Computed values

K2NiF4-type Ba2O4Zr
functional: PET-OMAD-S (machine-learned potential)
volume: 16.6 Å³/atom
experiment: volume 17.16 Å³/atom (diffraction)

MoNbTe8V2 in No. 25, neutral H_i defect, supercell size: 24 atoms, reference: pure elements
functional: r2SCAN
remark: doubtful: it includes the strain energy of another functional's geometry
formation energy: -0.38 eV

AlMnNb6 in No. 200, neutral Mn_Al defect, 32 atoms per supercell
functional: PBEsol
density of states within about 0.4 eV of the Fermi level: 0.879 states/eV per atom

FeHf3Mn2(110) surface in No. 123, 8.8 Å slab
functional: HSE06
magnetic moment: 0.96 μB/atom